DFT results

Compound  Space group  System  expt.  Functional  Remark  Result
GeSi5  C2/m  -  -  DFT (PBEsol)  doubtful: the gap is so narrow that the bands may be inverted  electron band mass 0.28 m0
SnGeSe2  Pmn2_1  -0.8% biaxial strain in the (010) plane  -  SCAN  -  orientationally averaged effective hole mass (harmonic average) 0.212 m0
2H-WSSe  P6_3mc  -  WSSe (P3m1): optical gap = 1.84 eV (film, 1 layer, photoluminescence band centre)  GW (G0W0 from LDA)  doubtful  computed bandgap energy 1.1 eV
GaAuTe2  P3m1  +2% biaxial strain in the (0001) plane  -  optB88-vdW  -  DOS within ~0.2 eV of EF 0.316 states/eV per atom; strain energy 7.278 meV per atom; average in-plane stress (σxx + σyy)/2 (tensile > 0) 1.704 GPa
Hf2ScRbO6  Amm2  at 7.5 GPa  -  r2SCAN meta-GGA  -  maximum first-shell Hf–neighbour separation r_max 2.121 Å; volume change -4.460 %
GaAlMn6C2  Fm-3m  spins ferromagnetic  -  DFT (PBE)  -  volume per atom 11 Å³/atom
CsCl-type LaZn  Pm-3m  -3% biaxial strain in the (111) plane  -  DFT (PBE)  -  DOS within ~0.2 eV of EF 1.049 states/eV per atom; average Fermi velocity 4.145 10⁵ m/s; strain energy 17.31 meV per atom; average in-plane stress (σxx + σyy)/2 (tensile > 0) -3.513 GPa
GaAlN2  P3m1  -1.6% biaxial strain in the (0001) plane  -  GLLB-SC  -  computed bandgap energy 4.2 eV
WTe2  -  sheet, -3% uniaxial strain along a shortest lattice vector  -  WC  -  electron band mass 0.43 m0
Si3Ge5  P-43m  +0.5% biaxial strain in the (001) plane  -  CHGNet 0.3.0 (machine-learned potential)  -  strain energy 0.055 meV per atom; average in-plane stress (σxx + σyy)/2 (tensile > 0) 0.048 GPa
ZnCdGeO4  Pmma  -  -  DFT (PBE)  doubtful  orientationally averaged effective hole mass (harmonic average) 2.994 m0
TaSn2S4Se2  P-3m1  -  -  DFT-LDA  doubtful: it includes the strain energy of another functional's geometry  formation energy -0.6 eV/atom